Computed values

indium gallium aluminum antimonide (InGaAlSb3) (C2221, no. 20) / r²SCAN / calculated direct gap E_g,dir 0.734 eV
lead hafnium oxide (PbHfO3) (Ima2, no. 46) / r²SCAN / mean clamped-ion dielectric constant 5.195 / orientationally averaged refractive index in the long-wavelength limit 2.279
MgNbPt2 intermetallic (P4/mmm, no. 123) / r²SCAN / ΔE_f -0.81 eV per atom
BiHgRbBrCl5 (P1, no. 1) / LAK / effective mass of electrons 0.97 m₀
Hf3TaP (Pm-3m) / PBEsol / bulk elastic modulus 137 GPa
SeP2O6F2 (P-3) / r2SCAN+D3(BJ) / lowest optical-branch frequency at the BZ center (negative for an imaginary mode) -68.02 cm-1
hcp Ba (P63/mmc) / HSE06 / density of states within about 0.2 eV of the Fermi energy 1.284 states/eV per atom / average Fermi velocity 2.623 10⁵ m/s
Ge2As2O (Cmc21) / r2SCAN+D3(BJ) / cell volume per atom 20.9 Å³ per atom
PtAu4 (I4/m) / HSE06 / density of states within about 0.2 eV of the Fermi energy 0.265 states/eV per atom
ZnCa2C3N6 (C2/m, no. 12), at 16 GPa / PBEsol / cell volume per atom 10.8 Å³ per atom
15R-SiC (R3m, no. 160), +1.6% biaxial strain in the (11-20) plane, other dimensions held / HSE06 / calculated E_gap 2.72 eV; vs measured: unstrained SiC (15R, R3m): band gap = 2.9 eV (indirect)
beta-RbSiH3 / LDA (remark: without LO-TO splitting) / maximum zone-center phonon frequency (no LO-TO splitting) 1869 cm-1
PtAgBi2 intermetallic (P-3m1, no. 164) / AM05 / density of states within about 0.4 eV of the Fermi energy 0.376 states/eV per atom
Sr3Li4Ge2N6 (C2/m, no. 12) / LAK (remark: doubtful: it includes the strain energy of another functional's geometry) / ΔE_f -0.72 eV per atom
ScMoCr4 intermetallic (F-43m, no. 216) / PBEsol (remark: without LO-TO splitting) / maximum zone-center phonon frequency (no LO-TO splitting) 414 cm-1
WMoPt2 intermetallic (P4/mmm, no. 123) / PBEsol / intrinsic resistivity at 300 K 23.7 micro-ohm cm
titanium vanadium phosphide (TiVP) (Pmmn, no. 59) / MACE-MPA-0 (machine-learned potential) (remark: doubtful) / ΔE_f -1.10 eV per atom
CdKCl2Br (P4/mmm, no. 123) / AM05 / mean clamped-ion dielectric constant 3.482 / orientationally averaged refractive index in the long-wavelength limit 1.866 / refractive index difference n_e − n_o 0.070
Fe7Co intermetallic (R-3m, no. 166) / r²SCAN / ΔE_f -0.07 eV per atom
BiHgRbBr5Cl (P1, no. 1) / PBEsol / Hill shear modulus 3.70 GPa / VRH Young's modulus 9.92 GPa / largest normal-mode wavenumber at the simulation cell's Brillouin-zone center 211.6 cm-1 / formation energy referenced to the P312 phases of RbHgBiBr6 and RbHgBiCl6 -1.090 meV per atom / Poisson's ratio from the Hill-averaged bulk and shear moduli 0.341 / speed of sound (longitudinal, polycrystalline) 1.826 km/s
GeSn2S6 (R-3, no. 148) / r2SCAN+rVV10 / effective mass of electrons 0.42 m₀
beta-TeO3 / OFR2 / cell volume per atom 11.6 Å³ per atom; vs measured: volume = 11.35 Å³/atom (diffraction)
hafnium rhodium silicide (HfRhSi2) (Pmn21, no. 31) / HSE06 / lowest optical-branch frequency at the BZ center (negative for an imaginary mode) 90.68 cm-1
AuAsCO (P21/m), on the lattice of AgAsCO / HSE06+D3(BJ) / lowest optical-branch frequency at the BZ center (negative for an imaginary mode) 36.95 cm-1
NiAl4Ge (P4/mmm) / PET-OMat-S (machine-learned potential) / cell volume per atom 17.0 Å³ per atom
Sr2Bi2S7 (Imma) / PBEsol (remark: without LO-TO splitting) / maximum zone-center phonon frequency (no LO-TO splitting) 290 cm-1
NbO (P-6m2) / r²SCAN / cell volume per atom 11.2 Å³ per atom; vs measured: NbO (Pm-3m): volume = 12.44 Å³/atom (diffraction)
GaAlBP3 (P3m1) / PET-MAD-S 1.6 (machine-learned potential) (remark: without LO-TO splitting) / maximum zone-center phonon frequency (no LO-TO splitting) 708 cm-1
lutetium molybdenum oxide (Lu2MoO6) (I-42m, no. 121) / r2SCAN+rVV10 / effective mass of electrons 2.58 m₀
Nb3ZrC2N2 (Pmmm, no. 47) / LDA / density of states within about 0.2 eV of the Fermi energy 0.389 states/eV per atom
Hg5ZnSe4Te2 (P3m1, no. 156) / r²SCAN / lowest optical-branch frequency at the BZ center (negative for an imaginary mode) 14.07 cm-1
AgTeF6 (Fm-3m), +1.6% biaxial strain in the (111) plane / MS-B86bl / density of states within about 0.2 eV of the Fermi energy 0.189 states/eV per atom / ΔE vs. the undeformed cell 0.448 meV per atom / ⟨σ_∥⟩ (tension positive) 0.351 GPa